## Cd₂HfSnO₆ (space group Cm, no. 8)
hybrid DFT (HSE06) results
calculated band gap: 3.09 eV

## Au₂AgSn (space group P6̄m2, no. 187)
MACE-MPA-0 (machine-learned potential) results
elastic constant C11: 66.17 GPa
elastic constant C12: 76.69 GPa
elastic constant C13: 61.67 GPa
elastic constant C33: 117.9 GPa
elastic constant C44: 20.16 GPa

## CdI2-type ferrous iodide
DFT (LDA) results
density of states within about 0.2 eV of the Fermi level: 1.264 states/eV per atom
mean Fermi velocity: 0.864 10⁵ m/s
spin polarisation near the Fermi level: -97.66 %
largest spin moment on one atom: 3.249 μB
measured: ordered moment 3.7 μB (for Fe)

## InAlN2 (space group P3m1), C substituting for N (next to 3 Al and 1 In), 1 in 18
LAK results
remark: doubtful: it includes the strain energy of another functional's geometry
substitution energy: 4.00 eV

## Ge3Sn2SiN8 (space group R-3m), neutral N vacancy (next to 2 Ge, 1 Si and 1 Sn), 28-atom cell, from the pure elements
MACE-MPA-0 (machine-learned potential) results
defect formation energy: 0.87 eV

## titanium monoarsenide (space group P6₃/mmc, no. 194), Si_As (site 1 of 2), substitution level 1/16
DFT-PBE results
density of states within about 0.4 eV of the Fermi level: 0.537 states/eV per atom

## gold, slab cut parallel to the (001) plane, ca. 10 Å thick, outermost gold exchanged for platinum
DFT (r2SCAN) results
work function: 5.84 eV

## ordered PbS₀.₅Se₀.₅ (space group P4/mmm, no. 123), neutral Se_Pb (next to 4 S and 2 Se), supercell of 32 atoms
DFT-PBE results
remark: doubtful: the moment doesn't fit the electron count, so bands are partly filled on this k-mesh
net spin moment of the cell: 0.816 μB
largest spin moment on one atom: 0.426 μB

## CdHgTe2 (space group P3m1), (11-20) surface, 11.5 Å film
PBE+D3 results
electron affinity: 4.13 eV

## GeSi₃C₃Sn (space group P3m1, no. 156)
DFT-PBE results
density of states within about 0.2 eV of the Fermi level: 0.133 states/eV per atom

## tetragonal lanthanum carbide(001) slab (space group I4/mmm, no. 139), 9.8 Å thick film
DFT (LDA) results
density of states within about 0.2 eV of the Fermi level: 0.372 states/eV per atom

## Hf₃SnSe₂S₆, neutral V_Se in a sheet, pure-element reservoirs, 36-atom supercell
DFT (r2SCAN) results
defect formation energy: 1.44 eV

## CoNi(112̄0) slab (space group P6̄m2, no. 187), 8.6 Å thick film
DFT (LDA) results
density of states within about 0.2 eV of the Fermi level: 1.474 states/eV per atom
spin polarisation near the Fermi level: -71.69 %
largest spin moment on one atom: 1.852 μB

## Sb4SeTe5 (space group Cm)
PET-OMat-S (machine-learned potential) results
remark: without LO-TO splitting
top optical phonon: 167 cm⁻¹

## silicon dioxide(110) slab (space group I4̄, no. 82), 6.3 Å thick film
PBE+D3(BJ) results
electron affinity: 4.74 eV
measured: SiO2 (phase not stated): electron affinity 0.9 eV

## mercuric selenide(101̄0) slab (space group P3₂21, no. 154), 4.9 Å thick film
MACE-MPA-0 (machine-learned potential) results
surface energy: 0.33 J/m²